* BaSbGaS$_{4}$ (#11), cadmium replacing gallium, 1-in-4 replacement: HSE06 calculated largest gap near E$_{F}$ 2.610 eV, calculated ε(lowest unoccupied) − ε(highest occupied) 0.000 eV
* C-type Y$_{2}$O$_{3}$, phosphorus replacing oxygen, 1-in-24 replacement: HISS calculated largest gap near E$_{F}$ 2.549 eV, calculated ε(lowest unoccupied) − ε(highest occupied) 2.549 eV, total spin moment per cell 1 μB, highest spin moment of any atom 0.430 μB [experiment: undoped Y2O3 (Ia-3): band gap 5.6 eV (approximate)]
* Cd$_{2}$Zn$_{2}$SSe$_{3}$ (#156), bismuth replacing selenium (next to 4 Zn), 1-in-12 replacement: HSE06 (remark: doubtful: the k-mesh, or the interpolation on it, may be too coarse) calculated largest gap near E$_{F}$ 0.801 eV
* Ge$_{2}$SSe (#8): HISS calculated largest gap near E$_{F}$ 0.563 eV, calculated ε(lowest unoccupied) − ε(highest occupied) 0.563 eV [experiment: Ge2SSe (alloy, Pnma): band gap 1.28 eV (optical absorption)]
* Al7As4Sb3 (Imm2): HSE06 calculated largest gap near E$_{F}$ 1.371 eV, calculated ε(lowest unoccupied) − ε(highest occupied) 1.371 eV [experiment: Al7As4Sb3 (alloy, F-43m): band gap 1.64 eV (film, photocurrent spectrum)]
* B-Nb$_{2}$O$_{5}$ (#15), germanium replacing oxygen (next to 3 Nb), 1-in-20 replacement: PBEsol calculated largest gap near E$_{F}$ 1.844 eV, calculated ε(lowest unoccupied) − ε(highest occupied) 0.165 eV [experiment: undoped Nb2O5 (phase not stated): band gap 3.4 eV (approximate)]
* SrCa2PbTe4 (P2/m), neutral Sr interstitial, 32-atom cell: r2SCAN calculated largest gap near E$_{F}$ 1.005 eV, calculated ε(lowest unoccupied) − ε(highest occupied) 1.005 eV
* rhombohedral β-CuCNS, cobalt replacing copper, 25% Co substitution: DD-r2SCANH calculated largest gap near E$_{F}$ 3.336 eV, calculated ε(lowest unoccupied) − ε(highest occupied) 3.336 eV, total spin moment per cell 2 μB, highest spin moment of any atom 1.870 μB [experiment: undoped CuCNS (beta, hexagonal (rhombohedral), R3m): band gap 3.6 eV (powder, UV-visible absorption)]